DFT results

r²SCAN gives γ-TiCu (P4/nmm) (at 12 GPa) an atomic volume of 13.2 Å³ per atom. Measurements on TiCu (P4/nmm) at ambient pressure find a volume of 14.22 Å³/atom (diffraction). MACE-MPA-0 (machine-learned potential) gives MgAgBO3 (P63/mmc) an atomic volume of 10.9 Å³ per atom. PET-OMat-S (machine-learned potential) gives Ga2O3 (Ia-3) an atomic volume of 10.4 Å³ per atom. In experiments on Ga2O3 (C2/m), the volume is 10.44 Å³/atom (273 K, diffraction). GGA-PBEsol gives Ti2NiSi6 (Immm) an atomic volume of 15.0 Å³ per atom. PET-OMat-S (machine-learned potential) predicts that Ag3Co (Pmm2) (-1.5% uniaxial strain along [100]) has an atomic volume of 16.2 Å³ per atom. GGA-PBEsol predicts that PtCuAsS2 (Cmc21) (-2.4% uniaxial strain along [010]) has an atomic volume of 17.0 Å³ per atom. In experiments on unstrained PtCuAsS2 (Cmc21), the volume is 17.45 Å³/atom (diffraction). PET-OMat-S (machine-learned potential) gives Sn2PdAu (P-31m) (at 2 GPa) an atomic volume of 21.6 Å³ per atom. PW91 predicts that VSnS4 (Cmmm) has an atomic volume of 21.5 Å³ per atom. GGA-PBEsol predicts that GaAlIn2O6 (Cm) (+4.5% biaxial strain in the (100) plane) has an atomic volume of 12.1 Å³ per atom. PBE+D3(BJ) gives Bi2S3 (Pnma) (+2% uniaxial strain along [010]) an atomic volume of 24.4 Å³ per atom. In the lab, unstrained Bi2S3 (Pnma) shows a volume of 25.36 Å³/atom (diffraction). GGA-PBEsol predicts that Si3GeSn2 (Imm2) has an atomic volume of 24.9 Å³ per atom. rVV10 gives MoW3Se8 (Imm2) (+3% uniaxial strain along [001]) an atomic volume of 21.8 Å³ per atom. PET-MAD-S 1.6 (machine-learned potential) gives Ta2O5 (Cmmm) an atomic volume of 13.8 Å³ per atom. Measurements on Ta2O5 (Pmmm) find a volume of 12.73 Å³/atom (diffraction). PET-MAD-S 1.6 (machine-learned potential) gives CsCl-type RuSi (Pm-3m) an atomic volume of 12.4 Å³ per atom. PET-OMat-S (machine-learned potential) predicts that SbAsV2O8 (P1) has an atomic volume of 12.5 Å³ per atom. SevenNet-0 (machine-learned potential) predicts that Ti5Ge3 (P63/mcm) has an atomic volume of 16.3 Å³ per atom. When Ti5Ge3 (P63/mcm) is measured, the volume is 16.06 Å³/atom (diffraction).